DFT-PBEsol run on N3YZn3 in P63/mmc finished: computed maximum bandgap in the neighbourhood of the Fermi energy = 0.612 eV, computed E_gap (HOMO-LUMO) = 0.612 eV
DFT-r2SCAN run on zinc-blende InSb in F-43m, Ca substituting for In, 1 in 16 finished: ΔE_sub = -0.29 eV
DFT-r2SCAN run on CaPtSi in P213 finished: ΔEf = -1.07 eV/atom
PBE0 run on beta-GaS in P63/mmc finished: computed maximum bandgap in the neighbourhood of the Fermi energy = 3.083 eV, computed E_gap (HOMO-LUMO) = 3.083 eV; vs lab value: band gap = 2.55 eV (derivative of transmittance and reflectance spectra)
DFT-r2SCAN run on O4SiZn2 in I-42m, (101) surface, 12.1-Å-thick slab finished: VBM depth below vacuum = 7.39 eV
PET-OMat-S (machine-learned potential) run on C2CoFe3Mn2Sc2 in Fmmm finished: bulk modulus B0 = 179 GPa
DFT-HSE06 run on ordered W0.5Mo0.5C in Imm2, Se atom occupying a C lattice site (SeC) (next to 4 Mo and 2 W), 1 out of 16 finished: ΔE_sub = 2.83 eV
r²SCANh run on ordered Hg0.25Zn0.75Se in P3m1, Ag atom occupying a Hg lattice site (AgHg), 1 out of 4 (remark: doubtful) finished: computed maximum bandgap in the neighbourhood of the Fermi energy = 1.058 eV, total magnetic moment per cell = 0.000 μ_B, largest single-site spin moment (m_max) = 0.000 μ_B
r²SCAN+D3(BJ) run on Ba4HfO6 in R-3c, La atom occupying a Ba lattice site (LaBa) (6-fold site), 1 out of 16 (remark: doubtful) finished: total magnetic moment per cell = 0.104 μ_B, largest single-site spin moment (m_max) = 0.004 μ_B
DFT-r2SCAN run on MgLa2Ga2, (100) film, about 8 Å thick (on the ordered crystal's own axes), with Al for the outermost Ga finished: WF = 2.84 eV
r²SCAN+rVV10 run on CoNiO6Y2 in R-3, neutral antisite Co on the Y sublattice (CoY), 40-atom supercell, elemental reference states (remark: doubtful: it includes the strain energy of another functional's geometry) finished: defect formation enthalpy ΔHf = 8.10 eV
PBEsol+DMFT run on N7Nb3Ta4 in P-6m2 finished: maximum dynamically screened moment of a d shell in the paramagnetic state = 0.046 μ_B, instantaneous d-shell moment (maximum over sites) = 1.573 μ_B
optPBE-vdW run on Sr4MgZn3 in Pmm2 finished: electronic DOS in a window of about ±0.4 eV centered on the Fermi energy = 0.931 states/eV per atom
r²SCAN+SOC run on Cu4Pt7 in P-1, (010) surface, 13.8-Å-thick slab finished: WF = 5.14 eV
DFT-PBEsol run on YAl in Pm-3m, (110) surface, 10.1 Å film finished: electronic DOS in a window of about ±0.2 eV centered on the Fermi energy = 0.593 states/eV per atom
PBEsol+SOC run on CoTi2 in I4/mmm, (100) surface, 11.8-Å-thick slab finished: electronic DOS in a window of about ±0.2 eV centered on the Fermi energy = 1.169 states/eV per atom, largest single-site spin moment (m_max) = 0.543 μ_B, maximum absolute local orbital moment = 0.041 μ_B